Calculated properties

Ti2SiO6 [C2] was studied in HSE06, where its heat of formation equals -3.03 eV per atom.
TcReSr2O6 [R-3] was studied in r²SCAN, where its crystal density equals 7.42 g/cm^3, its decomposition energy ΔEd (compound minus competing phases) equals 25 meV atom⁻¹ and its crystal binding energy relative to isolated atoms equals 5.82 eV per atom.
In the lab, Na2O2 (P-62m) shows a formation enthalpy of -504.6 kJ/mol, or -1.307 eV/atom (298 K). In the lab, NaO (P-62m) shows a volume of 12.40 Å³/atom (diffraction). Within a learned potential, on a structure that the potential relaxed and DFT didn't, NaO [P4/mbm] is found to have a volume of the MLFF-optimized structure without DFT optimization of 13.21 Å³ per atom, a ΔEf with both energy and relaxation from an ML potential instead of DFT of -1.222 eV per atom and a ΔE_MLIP vs. competing phases (MLIP-relaxed, not DFT-relaxed) of 64 meV atom⁻¹.
Sc2K2GeSe5 [R3m] was studied in r2SCAN+rVV10 (remark: without LO-TO splitting), where its highest Γ-point phonon frequency equals 298 1/cm.
Tl2PbCdSe4 [C2] was studied in r2SCAN+rVV10, where its average volume per atom equals 27.1 Å³ per atom.
LaGe3 [R-3m] was studied in r²SCAN, where its heat of formation equals -0.47 eV per atom.
VS [Pmmn] was studied in r2SCAN+rVV10, where its maximum magnetic moment on an individual atom equals 2.31 μB, its saturation magnetisation μ_0M_s equals 0.00 T and its energy gain of the FM state over the most stable alternative spin configuration equals -263 meV per magnetic atom.
Within r²SCAN, Fe2Cu2Sr3O5Se2 [I4/mmm] is found to have a crystal density of 5.82 g/cm^3, a decomposition energy ΔEd (compound minus competing phases) of -18 meV atom⁻¹ and a crystal binding energy relative to isolated atoms of 4.91 eV per atom.